DFT-PBEsol gives orthorhombic Pb₂SSe₂Sn₂Te in Pmmm, #47 an average volume per atom of 28 A^3/atom.
DFT (LDA) gives tetragonal Ag₂BiGaS₄ in I4̄, #82 an average volume per atom of 23 A^3/atom.
GFN1-xTB (tight binding) predicts that orthorhombic Si₇Sn in Amm2, #38 (under uniaxial strain of +0.75% in the [001] direction) has an average volume per atom of 23 A^3/atom.
DFT-r2SCAN predicts that Mg2CoZn3 in R-3m has an average volume per atom of 15 A^3/atom.
TM gives rhombohedral Al₂AsIn₂P₃ in R3m, #160 an average volume per atom of 23 A^3/atom.
DFT-PBEsol predicts that rhombohedral MgPdSrZn in R3m, #160 has an average volume per atom of 24 A^3/atom.
WC predicts that tetragonal Al₂MoRhRu₂ in P4mm, #99 has an average volume per atom of 14 A^3/atom.
r2SCAN+D3(BJ) gives monoclinic CaLaMgO₆W in Cm, #8 an average volume per atom of 13 A^3/atom.
DFT-r2SCAN gives Sr3CaS3O in Amm2 an average volume per atom of 25 A^3/atom.
PET-OMAD-S (machine-learned potential) predicts that orthorhombic barium triselenide (BaSe₃) in Aea2, #41 has an average volume per atom of 31 A^3/atom. In the lab, BaSe3 (P-421m) shows a volume of 28.15 Å³/atom (diffraction).
DFT-PBEsol predicts that tetragonal PdPt₂Rh in P4/mmm, #123 has an average volume per atom of 15 A^3/atom.
r2SCAN+D3(BJ)-ATM predicts that ZnS in R3m (+1.5% biaxial strain in the (0001) plane) has an average volume per atom of 20 A^3/atom. When unstrained ZnS (8-layer polytype, P63mc) is measured, the volume is 19.71 Å³/atom (diffraction).
vdW-DF2 predicts that trigonal Au₂GaMgZn in P3m1, #156 has an average volume per atom of 21 A^3/atom.
DFT-PBEsol gives anatase HfO2 in I41/amd (-2% uniaxial strain along [001]) an average volume per atom of 14 A^3/atom. In the lab, unstrained HfO2 (P21/c) shows a volume of 11.53 Å³/atom (diffraction).
MS1 predicts that TiCo2Si in Fm-3m has an average volume per atom of 12 A^3/atom.
MS-B86bl gives CaPtP in P63/mmc an average volume per atom of 20 A^3/atom.